Crystal; Space group; Case; Method; Result; observed
SrMg3Si; P4/nmm; -; phonons alone in r2SCAN, at 300 K; electronic mean free path ℓ at T = 300 K calculated with r²SCAN 13.0 nm; -
Mg2GeO4; Imma, orthorhombic; temperature: 300, bands: hse06, carriers: electrons, doping: 19; phonons at Γ and the response to a field (r2SCAN); "total (electronic + ionic) dielectric constant passed to AMSET 9.3; effective polar optical phonon energy ħω_po 78 meV"; -
RhScH3; Pm-3m, cubic; -; r2SCAN; "theoretical density 5.74 g/cc; E_compound − E_competing phases 105 meV/atom; cohesion energy 3.82 eV per atom; electronic density of states at the Fermi level N(EF) 0.42 per eV per atom"; -
NbCaOCl5; P1, triclinic; -; r2SCAN+rVV10; calculated bandgap energy 2.27 eV; -
GaCaAsF; R-3m, rhombohedral; -; r2SCAN; "maximum zone-center phonon frequency without the nonanalytic correction 315 cm-1; IR intensity ratio I_max/ΣI 36 %; IIR of the most intense line 566 km/mol per formula unit; volume-normalised total infrared band strength 20.46 km/mol per Å³"; -
Ni3Rb2Se4; Fmmm, orthorhombic; -; r2SCAN+rVV10; "theoretical density 5.10 g/cc; E_compound − E_competing phases -47 meV/atom; cohesion energy 3.77 eV per atom"; -
LiPa3S8; Amm2; -; r2SCAN+rVV10; "frequency of the lowest-lying optic mode at the zone centre 21 cm-1; top of the phonon spectrum at Γ with the LO–TO correction applied 440 cm-1"; -
AuRhSr2; Fm-3m, cubic; -; r2SCAN; magnetic moment per atom 0.00 μB per atom; -
Ta2CaLi2O7; I4/mmm, tetragonal; -; r2SCAN; atomic volume 11.7 Å³ per atom; -
CrLiS2; I4_1/amd, tetragonal; -; r2SCAN; "theoretical density 3.25 g/cc; E_compound − E_competing phases 128 meV/atom; cohesion energy 3.91 eV per atom"; CrLiS2 (ordered NiAs type, P-3m1): density = 3.26 g/cm³ (X-ray density, X-ray diffraction)
alpha-NaAlO2; R-3m; -; r2SCAN+rVV10; formation energy from the elements -2.84 eV per atom; NaAlO2 (Pna21): formation enthalpy = -1130 kJ/mol (298 K, thermochemical tables)
NaK2H3; P-3m1, trigonal; -; r2SCAN+rVV10; atomic volume 19.1 Å³ per atom; -
PdMoHf4; P4/mmm, tetragonal; -; PBEsol; "logarithmic average phonon frequency ω_log 10.2 meV; defect-free London length λL 63 nm; intrinsic coherence length ξ0 30 nm; superconducting gap variation over the Fermi surface 68 %; electron–phonon coupling constant times mean square phonon energy 157 meV²"; -
YbNi2B2C; I4/mmm; -; r2SCAN; "theoretical density 8.50 g/cc; E_compound − E_competing phases -45 meV/atom; cohesion energy 5.73 eV per atom; electronic density of states at the Fermi level N(EF) 0.45 per eV per atom"; -
ordered Ga0.5Al0.5BrCl; Fmm2, orthorhombic; -; r2SCAN+D4; atomic volume 30.5 Å³ per atom; -
In3ZrSiP; P4/nmm, tetragonal; -; a learned potential, which relaxed it where DFT didn't; "volume of the structure optimised with an ML potential alone 21.31 Å³ per atom; formation energy of the structure optimised solely with a machine-learnt potential -0.409 eV per atom; energy above hull after MLIP-only relaxation 100 meV/atom"; -